Simulation summary

BLYP predicts that RbLi2VO4 (I-42m, no. 121) (constrained to the KLi2VO4 lattice) has a computed energy band gap of 3.53 eV.
r2SCAN predicts that Cs2HfBr6 (Fm-3m) (on the lattice of Cs2HfI6) has a computed energy band gap of 3.84 eV.
r2SCAN predicts that LiSr2AsO (P4/mmm) has a computed energy band gap of 0.31 eV.
HSE06 predicts that Sn3PO4F3 (R3, no. 146) has a computed energy band gap of 4.79 eV. Experiment gives it an optical gap of 4.31 eV (at room temperature, by diffuse reflectance, on a powder).
GFN1-xTB (tight binding) gives zinc-blende SiGe (+2.4% isotropic strain within the (111) plane) a computed energy band gap of 0.25 eV. In experiments on Si0.5Ge0.5 (alloy, amorphous), the optical gap is 1.43 eV (film, hydrogenated a-Si,Ge:H, about 50 at.% Ge, magnetron sputtered, Tauc plot).
PBEsol gives MgZn2SSe2 (I-4m2, no. 119) (+1% isotropic strain within the (100) plane) a computed energy band gap of 1.70 eV.
MGGAC gives AgCuAsO4 (I-4, no. 82) a computed energy band gap of 0.79 eV.
HSE06 gives Al2Ga2NAs3 (Cm, no. 8) a computed energy band gap of 0.26 eV.
PBEsol+DMFT predicts that gamma′-tetracobalt nitride (+2.4% isotropic strain within the (001) plane) has a computed energy band gap of 0.00 eV.
TPSS gives NbIrCuAl (F-43m) a computed energy band gap of 0.00 eV.
HSE06 gives Sr2AuCoSi2 (P-4m2) (remark: not the ground state) a computed energy band gap of 0.00 eV.
rVV10 predicts that gamma-gallium selenide (+1.6% axial strain along [11-20] at fixed cross-section) has a computed energy band gap of 0.17 eV. In experiments on unstrained GaSe (R3m), the band gap is 2.0 eV.
HSE06+D3(BJ) gives HfPt2S5Se (P3m1) a computed energy band gap of 0.53 eV.
vdW-DF2 gives MgPtGa3 (I4mm, no. 107) a computed energy band gap of 0.00 eV.
r2SCAN predicts that RuAl2 (I4/mmm, no. 139) (-1.5% axial strain in the [110] direction) has a computed energy band gap of 0.00 eV. In the lab, unstrained RuAl2 (Fddd) shows a band gap of 0.3 eV (polycrystal, 95% dense, Arrhenius fit of resistivity above 500 K).
DD-PBE0 gives Li2Ga2Se3Te (C2, no. 5) a computed energy band gap of 3.10 eV.